Ge7Si5 (P3m1), +1.5% biaxial strain in the (10-10) plane | GFN1-xTB (tight binding) | strain energy per atom: 4.528 meV per atom | avg. in-plane stress (+ = tension): 2.022 GPa
GaAl₅P₆ (Pmm2), keeping the GaAl₅As₆ lattice | r2SCAN | static dielectric constant ε_0: 10.7
AlBN₂ (P3m1), uniaxial strain ∥ [11-20]: -2% | PBEsol | average volume per atom: 8.2 Å³ per atom
GeSi₃ (R3m) | Tersoff (force field) (remark: without LO-TO splitting) | highest-frequency Γ mode without LO–TO splitting: 518 cm⁻¹ [observed: Si0.75Ge0.25 (diamond-type random alloy, Fd-3m): highest zone-centre phonon = 502 cm⁻¹ (film, 300 K, Raman scattering)]
PbHF (F-43m) | r2SCAN | average volume per atom: 16.5 Å³ per atom
MgSnO₃ (magnesium metastannate) (I4/mcm) | AM05 | theoretical bandgap: 1.66 eV [observed: MgSnO3 (phase not stated): optical gap = 3.38 eV (film, direct allowed, spray-deposited from 1:1 Mg:Sn solution, annealed at 500 C, Tauc plot)]
TiWAlC (P-6m2), under 8 GPa | PBEsol+SOC | theoretical bandgap: 0.00 eV
Hf₂TiC₃ (P-3m1) | PBEsol | average DOS within approximately ±0.2 eV of the Fermi level: 0.146 states/eV per atom | intraband plasma frequency ω_p (isotropic average): 3.580 eV | intraband plasma energy for polarisation parallel to the basal plane: 3.531 eV | intraband plasma frequency ω_p (E ∥ c): 3.676 eV | direction-averaged ρλ: 25.12 10⁻¹⁶ Ω m² | (ρλ)_ab: 26.32 10⁻¹⁶ Ω m²
A15 Zr₃Au, biaxially strained by +2% in the (110) plane, cell otherwise fixed | EAM (force field) | strain energy per atom: 11.95 meV per atom | avg. in-plane stress (+ = tension): 4.011 GPa
MoSSe (P-6m2), [1-100], [0001] shear strain component = +4.5% | rev-vdW-DF2 | average nearest-neighbor distance: 2.473 Å | minimum first-shell distance around Se: 2.523 Å | maximum first-shell bond length around selenium: 2.528 Å
Mn₂FeZnC (P4/mmm), uniaxial strain ∥ [001]: -0.8% | PBE | magnetization M: 1.21 μB per atom
K6NbAsSe8 (R3) | PET-MAD-S 1.6 (machine-learned potential) | heat of formation: -1.16 eV/atom
Pt₈GeSi₇ (Pm), [100], [001] shear strain component = +4.5% | PBE | average DOS within approximately ±0.4 eV of the Fermi level: 0.258 states/eV per atom
W3MoS8 (P-6m2), +4.5% biaxial strain in the (0001) plane, other dimensions held | PBE+D3(BJ) | average nearest-neighbor distance: 2.439 Å | minimum first-shell distance around Mo: 2.436 Å | maximum first-shell bond length around molybdenum: 2.436 Å
t-selenium | r2SCAN+D3(BJ) | average volume per atom: 26.6 Å³ per atom [observed: volume = 26.10 Å³/atom (diffraction)]
Co2NiAl6 (P-3m1) | LDA | average volume per atom: 14.3 Å³ per atom